Calculated properties

Within GGA-PBEsol, GaAl2N3 (Immm) (at p = 6 GPa) is found to have a computed smallest direct gap of 2.986 eV. Experimentally, GaAl2N3 (alloy, P63mc) has a band gap of 4.87 eV (film, optical transmittance and reflectance).
Within HISS, AgCuIn2Se4 (I-4) ([001], [100] shear strain component = +4.5%) is found to have a computed smallest direct gap of 1.278 eV, an energy relative to the unstrained cell of 4.771 meV/atom and a shear stress of 1.302 GPa. When AgCuIn2Se4 (alloy, I-42d) is measured, the band gap is 1.14 eV (film, optical absorption).
MgSiF6 (Fm-3m) was studied in r²SCAN+rVV10+SOC, where its computed smallest direct gap equals 8.486 eV.
Within rev-vdW-DF2, ZrSSe (P3m1) (at 3 GPa) is found to have a computed smallest direct gap of 1.052 eV.
CsAlSeS (Ama2) (uniaxial [001] strain of +0.5%) was studied in GGA-PBEsol, where its computed smallest direct gap equals 3.093 eV.
La2GeMoO8 (I-4) (+1.6% equibiaxial strain in (001)) was studied in revM06, where its computed smallest direct gap equals 6.160 eV.
Within rev-vdW-DF2, Al2IClBr4 (P1) is found to have a computed smallest direct gap of 3.002 eV.
Within HSE, delafossite ScCuO2 (R-3m) (+1.5% equibiaxial strain in (11-20)) is found to have a computed smallest direct gap of 3.697 eV, an energy relative to the unstrained cell of 5.975 meV/atom and a mean in-plane stress, positive in tension of 4.905 GPa. When unstrained ScCuO2 (3-layer polytype, R-3m) is measured, the optical gap is 3.88 eV (powder, UV-vis absorption spectra).
Within rev-vdW-DF2, KScSe2 (P-3m1) is found to have a computed smallest direct gap of 1.706 eV.
HfPt2Se5Te (P3m1) was studied in HISS, where its computed smallest direct gap equals 1.432 eV.
Within WC, Al5P2As2Sb (R3m) is found to have a computed smallest direct gap of 0.699 eV.
CuInSiTe3Se (P1) was studied in HSE, where its computed smallest direct gap equals 1.796 eV and its hole mass (harmonic mean over directions) equals 0.285 m_e.
Within vdW-DF3-opt1, ScIn2N3 (P-3m1) ((0001) in-plane biaxial strain of -1.5%, no out-of-plane cell relaxation) is found to have a computed smallest direct gap of 1.222 eV.
Within HSE, Ti2Si3C5 (P3m1) is found to have a computed smallest direct gap of 2.051 eV.
Ca2ZrSnN4 (P2/m) (at p = 2 GPa) was studied in HSE, where its computed smallest direct gap equals 2.247 eV.
BeZnS2 (R3m) (-1.6% equibiaxial strain in (0001)) was studied in DD-RSH-CAM, where its computed smallest direct gap equals 5.030 eV.
Within HISS, InGa2B2As5 (R3m) (at p = 1.5 GPa) is found to have a computed smallest direct gap of 0.622 eV.
CdZrF6 (Fm-3m) (at p = 16 GPa) was studied in rSCAN, where its computed smallest direct gap equals 7.107 eV.
LiTlZrF6 (P312) ((0001) in-plane biaxial strain of +3%, no out-of-plane cell relaxation) was studied in AM05, where its computed smallest direct gap equals 5.832 eV.
Within HSE, Ga4AlP4Sb (Imm2) (-1% equibiaxial strain in (001)) is found to have a computed smallest direct gap of 1.399 eV, an energy relative to the unstrained cell of 1.872 meV/atom and a mean in-plane stress, positive in tension of -1.384 GPa.
Within r²SCAN, CaSbAsO6 (P312) is found to have a computed smallest direct gap of 4.210 eV.
Within HSE06+D3, AlPSnS (P3m1) is found to have a computed smallest direct gap of 1.822 eV.
KLiSnS2 (C2/m) (at p = 1 GPa) was studied in GGA-PBEsol, where its computed smallest direct gap equals 1.590 eV.
In2AlGaS4 (Cm) ((010) in-plane biaxial strain of +1%, no out-of-plane cell relaxation) was studied in LDA, where its computed smallest direct gap equals 1.670 eV.